Computed values

crystal  space group  system  experiment  functional  remark  result
AgCrF5  Immm  spins alternating (001) planes  -  DFT-PBEsol  doubtful: the average over energy may be far from the value at the Fermi level itself, and can even change the other way  DOS near EF (about ±0.4 eV) 0.609 states/eV per atom
GeIn4S3  I4/mmm  -  -  MACE-MPA-0 (machine-learned potential)  -  arithmetic mean of the Voigt and Reuss shear moduli 26.63 GPa; Hill Young's modulus EH 70.11 GPa; elastic constant C11 112.4 GPa; elastic constant C12 35.62 GPa; elastic constant C13 38.79 GPa; elastic constant C33 121.7 GPa
CsRb3P2Br10  Pmm2  at 0.5 GPa  -  MACE-MPA-0 (machine-learned potential)  -  volume 38 Å^3/atom
ICl3  P-1  at 1.5 GPa  -  r2SCAN+D3(BJ)  -  me* 0.52 m_e
Al3O14Si2TaZn3  P321  -  -  HSE06+BSE  -  binding energy of the lowest Q = 0 exciton 0.805 eV; first bright exciton energy EX 4.567 eV; refractive index n at 589 nm with electron-hole interaction 1.887
AsSe2  R-3m  constrained to the SbSe2 lattice  -  r2SCAN+D3(BJ)  -  mean nearest-neighbor separation 2.676 Å; mean As-site bond distance (CN = 6) 2.676 Å
AuCoCu4  Pmmm  -  -  DFT (LDA)  doubtful: it includes the strain energy of another functional's geometry  E_form 0.1 eV per atom
MoPt2Se5Te  Cm  -  -  hybrid DFT (HSE06)  -  calculated energy band gap 0.5 eV
Ni6Pd14Sb7  R-3  -  -  DFT-PBE  -  calculated gap between occupied and unoccupied bands at the sampled k-points (may overestimate the band gap, reported as 0 below 0.1 eV) 0.00 eV
K2MgSe4Si  I-42m  -  -  DFT-PBEsol  doubtful: the cell is unstable against strain in DFT  elastic constant C11 31.22 GPa; elastic constant C12 28.83 GPa; elastic constant C13 20.45 GPa; elastic constant C33 64.69 GPa; elastic constant C44 -17.59 GPa
SiTi5  R32  P = 7.5 GPa  -  v2-sregTM  -  DOS near EF (about ±0.2 eV) 0.860 states/eV per atom
Y3As2Bi  P-3m1  -  -  r2SCAN-L  -  DOS near EF (about ±0.4 eV) 0.167 states/eV per atom
Al2GeS  I-42d  -  -  optB88-vdW  -  volume 22 Å^3/atom
GdCdAsO  P4/nmm  -  -  DFT-PBEsol  doubtful  me* 2.39 m_e
Ge6TaZr2  C222  -  -  DFT-PBEsol  -  E_form -0.5 eV per atom
Ag2AsInS4  I-4  -  -  MS2  doubtful: it includes the strain energy of another functional's geometry  E_form -0.1 eV per atom
Se2SnZn  -  two-dimensional (2D) nanosheet, in-plane strain: +1.2%, biaxial  -  HSE06@PBE  -  calculated energy band gap 1.8 eV
GeMg2S4  Fd-3m  -  -  DFT (r2SCAN)  -  ρ_calc 3.040 g/cm³; mean nearest-neighbor separation 2.340 Å; lattice parameter along the a axis 10.29 Å; average distance from the S site to its first coordination shell 2.253 Å
PtRu  R-3m  -  -  OFR2  -  DOS near EF (about ±0.2 eV) 1.395 states/eV per atom; ⟨vF⟩ 4.384 10⁵ m/s
HfO5PbSi  C2/c  biaxial ε∥ = -0.75%, (100) plane  -  DFT-PBEsol  -  volume 13 Å^3/atom
Co3Ta  I4/mmm  -  Co3Ta (Pm-3m): volume = 12.36 Å³/atom (diffraction)  PET-OMat-S (machine-learned potential)  -  volume 12 Å^3/atom
As6Cu6Hf2Ta  P-31m  (11-20) in-plane biaxial strain of +3%, no out-of-plane cell relaxation  -  optPBE-vdW  -  calculated energy band gap 0.0 eV
Ta6FeBi2  P-62m  on the lattice of Ta6FeSb2  -  MACE-MPA-0 (machine-learned potential)  -  arithmetic mean of the Voigt and Reuss shear moduli 67.02 GPa; Hill Young's modulus EH 183.8 GPa; elastic constant C11 305.6 GPa; elastic constant C12 207.9 GPa; elastic constant C13 200.5 GPa; elastic constant C33 311.3 GPa
Ca5Ga4Ge  P4/mmm  -  -  r2SCAN+rVV10  -  DOS near EF (about ±0.2 eV) 0.422 states/eV per atom
Au2In2Sb  P-3m1  biaxial ε∥ = -1%, (0001) plane  -  SevenNet-0 (machine-learned potential)  -  ΔE vs. the undeformed cell 0.620 meV/atom; mean in-plane stress (negative in compression) -0.411 GPa
SrIrPd  Imma  on the lattice of SrIrNi  -  AM05  -  DOS near EF (about ±0.2 eV) 0.582 states/eV per atom
F6MoPb  I4/m  -  -  LAK  doubtful: it includes the strain energy of another functional's geometry  E_form -2.8 eV per atom
elpasolite Cl6Cs2NaSc  -  biaxial ε∥ = +1%, (001) plane  -  mBEEF  -  volume 30 Å^3/atom
cubic SrSnO3  Pm-3m  +1.5% biaxial strain in the (111) plane  unstrained SrSnO3 (perovskite, Pnma): optical gap = 4.06 eV  hybrid DFT (HSE06)  doubtful: two programs disagree under PBEsol  calculated energy band gap 2.9 eV
CrTi5  Cmmm  +3% [001]/[010] shear strain  -  DFT (r2SCAN)  -  DOS near EF (about ±0.2 eV) 1.123 states/eV per atom; ΔE vs. the undeformed cell 2.158 meV/atom; τ 1.420 GPa
Ag3F7Hf  R3m  -  -  r2SCANh  -  calculated lowest direct bandgap 2.855 eV; median photon energy hν for optical transitions 11.40 eV
stannite Cu2HgSiTe4  I-42m  -  -  evGW@r2SCAN  -  calculated energy band gap 0.5 eV